DFT results

| formula | space group | system | functional | remark | result | expt. |
|---|---|---|---|---|---|---|
| La₂ZrN₂S₂ | P6̄m2 | - | LDA | - | volume 19 Å³ per atom | - |
| Hf₃ZrSe₈ | - | two-dimensional structure | r2SCAN | - | electron affinity 5.0 eV | - |
| α-quartz GeO2 | P3221 | -0.75% biaxial strain in the (11-20) plane | PBE | - | strain-induced change in total energy 0.606 meV per atom; average in-plane stress (σxx + σyy)/2 (tensile > 0) -0.649 GPa | - |
| BaWO₄ | I4₁/a | at 6 GPa | PW91 | - | calculated band-gap energy 4.7 eV | - |
| NaHP₂O₆ | R32 | - | PBE+D3(BJ) | - | volume 7 Å³ per atom | - |
| LiAg | Pm3̄m | on the lattice of ScAg | PBE | without LO-TO splitting | highest-frequency Γ mode without LO–TO splitting 215 cm-1 | - |
| Pd₄GeSi | P6̄m2 | at 6 GPa | PBE | - | volume 14 Å³ per atom | - |
| low quartz (SiO₂) | - | -0.5% biaxial strain in the (0001) plane | HSE06@PBE | - | calculated smallest valence-to-conduction band gap at the same k-point 8.118 eV | unstrained SiO2 (P42/mnm): optical gap = 8.75 eV (single crystal, 290 K, optical absorption threshold) |